[PET-OMat-S (machine-learned potential)] trigonal Cd1 S2 Te1 Zn2 (P3m1) (remark: without LO-TO splitting): highest-frequency Γ mode without LO–TO splitting = 314 cm-1
[PBE] tetragonal Al1 In1 O3 (I4/mcm) (remark: without LO-TO splitting): highest-frequency Γ mode without LO–TO splitting = 859 cm-1
[PBE] tetragonal LaOCl (P4/nmm), +3% biaxial strain in the (001) plane (remark: without LO-TO splitting): highest-frequency Γ mode without LO–TO splitting = 424 cm-1
[MACE-MPA-0 (machine-learned potential)] hexagonal ordered TaAs0.5P0.5 (P-6m2) (remark: without LO-TO splitting): highest-frequency Γ mode without LO–TO splitting = 264 cm-1
[PET-OMat-S (machine-learned potential)] trigonal As2 In3 P1 (P3m1) (remark: without LO-TO splitting): highest-frequency Γ mode without LO–TO splitting = 291 cm-1
[SevenNet-l3i5+D3(BJ) (machine-learned potential)] HfSiO4 (Cmmm) (remark: without LO-TO splitting): highest-frequency Γ mode without LO–TO splitting = 822 cm-1 [lab value: HfSiO4 (I41/amd): highest zone-centre phonon 1022 cm⁻¹ (powder, Raman spectroscopy)]
[PBE] GeHf2O6 (C222), +1.5% biaxial strain in the (100) plane (remark: without LO-TO splitting): highest-frequency Γ mode without LO–TO splitting = 946 cm-1
[PBE] cubic Ba1 Cd3 S4 (Pm-3m) (remark: without LO-TO splitting): highest-frequency Γ mode without LO–TO splitting = 320 cm-1
[PBE] Li2MgSn (Fm-3m), on the lattice of Li2MgPb (remark: without LO-TO splitting): highest-frequency Γ mode without LO–TO splitting = 304 cm-1
[SevenNet-0+D3(BJ) (machine-learned potential)] tetragonal ordered Hf0.5Zr0.5O2 (P-4m2), under biaxial strain of +2% in the (001) plane (remark: without LO-TO splitting): highest-frequency Γ mode without LO–TO splitting = 623 cm-1
[MACE-MPA-0 (machine-learned potential)] RhCo4Ag (P-6) (remark: without LO-TO splitting): highest-frequency Γ mode without LO–TO splitting = 215 cm-1
[LDA] rhombohedral ordered NaLiS0.5Se0.5 (R3m) (remark: without LO-TO splitting): highest-frequency Γ mode without LO–TO splitting = 319 cm-1
[PET-OMat-S (machine-learned potential)] VSiC2 (P3m1) (remark: without LO-TO splitting): highest-frequency Γ mode without LO–TO splitting = 779 cm-1
[WC] hexagonal In1 Sn1 (P63/mmc) (remark: without LO-TO splitting): highest-frequency Γ mode without LO–TO splitting = 124 cm-1
[PBEsol] orthorhombic Al5 Ga1 P6 (Pmm2), constrained to the GaAl5As6 lattice (remark: without LO-TO splitting): highest-frequency Γ mode without LO–TO splitting = 400 cm-1
[SevenNet-0 (machine-learned potential)] monoclinic Al1 Ga1 Te3 (C2/m) (remark: without LO-TO splitting): highest-frequency Γ mode without LO–TO splitting = 240 cm-1
[PBEsol] rhombohedral Al4 Ni3 Pt1 (R3) (remark: without LO-TO splitting): highest-frequency Γ mode without LO–TO splitting = 403 cm-1
[SevenNet-l3i5 (machine-learned potential)] trigonal As1 Cd1 Mg2 P1 (P3m1), +2.4% biaxial strain in (0001), no Poisson relaxation (remark: without LO-TO splitting): highest-frequency Γ mode without LO–TO splitting = 268 cm-1
[CHGNet 0.3.0 (machine-learned potential)] CuAu-type In0.5Ga0.5As, under biaxial strain of +0.8% in the (001) plane (remark: without LO-TO splitting): highest-frequency Γ mode without LO–TO splitting = 168 cm-1
[PBEsol] Al8As7Bi (Pmm2) (remark: without LO-TO splitting): highest-frequency Γ mode without LO–TO splitting = 375 cm-1
[PET-MAD-S 1.6 (machine-learned potential)] rhombohedral C1 Hf5 N4 (R-3m) (remark: without LO-TO splitting): highest-frequency Γ mode without LO–TO splitting = 591 cm-1
[GFN1-xTB (tight binding)] tetragonal O2 Ru1 (P42/mnm) (remark: without LO-TO splitting): highest-frequency Γ mode without LO–TO splitting = 532 cm-1 [lab value: highest zone-centre phonon 716 cm⁻¹ (rutile, single crystal, B2g, highest of Raman-active modes only, Raman scattering)]
[GFN1-xTB (tight binding)] trigonal Ge5 Si1 (P3m1), +2.25% biaxial strain in (11-20), no Poisson relaxation (remark: without LO-TO splitting): highest-frequency Γ mode without LO–TO splitting = 289 cm-1
[r²SCAN] GaAlP2 (P3m1), +1.6% uniaxial strain along [0001], other dimensions held (remark: without LO-TO splitting): highest-frequency Γ mode without LO–TO splitting = 434 cm-1
[PET-OMAD-S (machine-learned potential)] hexagonal K5 Na1 Se3 (P-62m) (remark: without LO-TO splitting): highest-frequency Γ mode without LO–TO splitting = 243 cm-1
[PET-OMat-S (machine-learned potential)] trigonal Hg3 S1 Te2 (P3m1) (remark: without LO-TO splitting): highest-frequency Γ mode without LO–TO splitting = 221 cm-1
[r²SCAN] monoclinic As1 Ga6 P4 Sb1 (Cm), constrained to the In6P4SbAs lattice (remark: without LO-TO splitting): highest-frequency Γ mode without LO–TO splitting = 276 cm-1
[PBEsol] B2 TiPt, at 9 gigapascals (remark: without LO-TO splitting): highest-frequency Γ mode without LO–TO splitting = 173 cm-1
[PET-OMAD-S (machine-learned potential)] tetragonal ordered Cd0.5Zn0.5Te (P-4m2) (remark: without LO-TO splitting): highest-frequency Γ mode without LO–TO splitting = 174 cm-1
[PBE+D3(BJ)] zincite (ZnO) (remark: without LO-TO splitting): highest-frequency Γ mode without LO–TO splitting = 527 cm-1 [lab value: highest zone-centre phonon 551.7 cm⁻¹ (single crystal, 10 K, inelastic neutron scattering)]
[optB88-vdW] tetragonal As1 Li2 N1 Pb1 (P4/mmm), under biaxial strain of -0.5% in the (001) plane (remark: without LO-TO splitting): highest-frequency Γ mode without LO–TO splitting = 524 cm-1
[PET-OMat-S (machine-learned potential)] trigonal C1 Ge1 Si2 (P3m1), uniaxial strain ∥ [0001]: -1.2% (remark: without LO-TO splitting): highest-frequency Γ mode without LO–TO splitting = 699 cm-1